Calculated properties

Pb₂Mg₂SSe₃ (#99), pressurized to 4.5 GPa by GLLB-SC -> theoretical lowest direct bandgap 1.709 eV
sodium rhodium oxide (Na₃RhO₄) (#139) by MACE-MPA-0 (machine-learned potential) -> average volume per atom 14 Å³/atom
AlB2-type chromium diboride by TM -> near-Fermi-level density of states (DOS, window half-width ≈ 0.2 eV) 0.649 states/eV per atom, Fermi-surface average of v_F 3.137 10⁵ m/s, electron spin polarization in an energy window around E_F 49.29 %, largest on-site spin moment 1.530 Bohr magnetons [experiment: ordered moment 0.5 μB (hexagonal C32 (AlB2-type), single crystal, for Cr, neutron scattering)]
CuCoS2 (P63/mmc) by r²SCAN (remark: doubtful) -> average electron effective mass 0.50 m0
C2H7NS (Cc), at 1.5 GPa by r2SCAN+D3(BJ) -> average electron effective mass 1.31 m0
potassium scandium sulfide (KScS₂) (#194) by SevenNet-l3i5 (machine-learned potential) -> formation energy from the elements -1.8 eV per atom
InAl₅P₅Sb (#8) by GFN1-xTB (tight binding) -> average volume per atom 23 Å³/atom
Y-Ni-In compound YNiIn (#12) by vdW-DF-cx (remark: doubtful: it includes the strain energy of another functional's geometry) -> formation energy from the elements -0.5 eV per atom